- Ge₅C₃ (P4̄3m): BLYP (remark: without LO-TO splitting) highest Γ-point phonon frequency 566 cm⁻¹
- GaBNP (P6̄m2): DFT-LDA (remark: without LO-TO splitting) highest Γ-point phonon frequency 963 cm⁻¹
- SnPtS₄ (P3m1), (0001) biaxial strain, ε = +1.6%: r²SCAN+D3(BJ) (remark: without LO-TO splitting) highest Γ-point phonon frequency 354 cm⁻¹
- LaYO₃ (P3m1): SevenNet-l3i5+D3(BJ) (machine-learned potential) (remark: without LO-TO splitting) highest Γ-point phonon frequency 483 cm⁻¹
- In2Cu (Fm-3m), -0.8% uniaxial strain along [001]: DFT (PBEsol) (remark: without LO-TO splitting) highest Γ-point phonon frequency 161 cm⁻¹
- CuAu-ordered GaAlN₂ (P4̄m2), (001) biaxial strain, ε = +2%: DFT (PBE) (remark: without LO-TO splitting) highest Γ-point phonon frequency 645 cm⁻¹
- sapphire (Al₂O₃), at 12 GPa: DFT (PBEsol) (remark: without LO-TO splitting) highest Γ-point phonon frequency 790 cm⁻¹; vs measured: Al2O3 (corundum, R-3c) at ambient pressure: highest zone-centre phonon = 751 cm⁻¹ (ceramic, Raman backscattering)
- Zr2Rh4AlAs (R-3m): PET-OMAD-S (machine-learned potential) (remark: without LO-TO splitting) highest Γ-point phonon frequency 331 cm⁻¹
- TlCl (Fm3̄m): DFT (PBE) (remark: without LO-TO splitting) highest Γ-point phonon frequency 62 cm⁻¹; vs measured: TlCl (Pm-3m): zone-centre TO phonon = 63 cm⁻¹ (infrared reflectivity oscillator fit)
- Sr2ZrTiO6 (P4mm): DFT (PBE) (remark: without LO-TO splitting) highest Γ-point phonon frequency 764 cm⁻¹
- AuAgZn₂ (Fm3̄m), (001) biaxial strain, ε = +1.6%: SevenNet-l3i5 (machine-learned potential) (remark: without LO-TO splitting) highest Γ-point phonon frequency 140 cm⁻¹
- In₂Al₃P₂As₃ (R3m): MACE-MPA-0 (machine-learned potential) (remark: without LO-TO splitting) highest Γ-point phonon frequency 421 cm⁻¹
- 3R-MoS2 (R3m), +1.5% biaxial strain in the (0001) plane: GFN1-xTB (tight binding) (remark: doubtful: it relaxed to a cell whose proportions differ from the given one's by over 8%; without LO-TO splitting) highest Γ-point phonon frequency 394 cm⁻¹; vs measured: unstrained MoS2 (P63/mmc): highest zone-centre phonon = 470 cm⁻¹ (300 K, infrared reflectivity)
- B1 LaP: revPBE (remark: without LO-TO splitting) highest Γ-point phonon frequency 162 cm⁻¹
- Al₃SbAs₂ (P3m1): DFT (PBE) (remark: without LO-TO splitting) highest Γ-point phonon frequency 358 cm⁻¹
- ZrGeO₄ (Cmmm): DFT (PBE) (remark: without LO-TO splitting) highest Γ-point phonon frequency 756 cm⁻¹; vs measured: ZrGeO4 (I41/a): highest zone-centre phonon = 802 cm⁻¹ (powder, Raman spectroscopy)
- SbAgF4 (R-3m): SevenNet-0 (machine-learned potential) (remark: without LO-TO splitting) highest Γ-point phonon frequency 368 cm⁻¹
- WC-type NbN (P-6m2), -2.4% biaxial strain in the (10-10) plane: DFT (PBE) (remark: without LO-TO splitting) highest Γ-point phonon frequency 575 cm⁻¹
- ZnSiN₂ (R3m), -3% biaxial (0001) strain at constant perpendicular cell length: DFT (PBE) (remark: without LO-TO splitting) highest Γ-point phonon frequency 1036 cm⁻¹
- WC-type ZrTe, (0001) biaxial strain, ε = -0.75%: DFT (PBE) (remark: without LO-TO splitting) highest Γ-point phonon frequency 201 cm⁻¹
- B2 MgAg (Pm-3m), +1.5% biaxial strain in the (001) plane: EAM (force field) (remark: without LO-TO splitting) highest Γ-point phonon frequency 240 cm⁻¹
- MgSiCSe (R3m): DFT-LDA (remark: without LO-TO splitting) highest Γ-point phonon frequency 1004 cm⁻¹
- ZrSnS₄ (I4̄): MACE-MPA-0 (machine-learned potential) (remark: doubtful: it relaxed to a cell whose proportions differ from the given one's by over 8%; without LO-TO splitting) highest Γ-point phonon frequency 357 cm⁻¹
- InS, sheet: DFT (PBE) (remark: without LO-TO splitting) highest Γ-point phonon frequency 284 cm⁻¹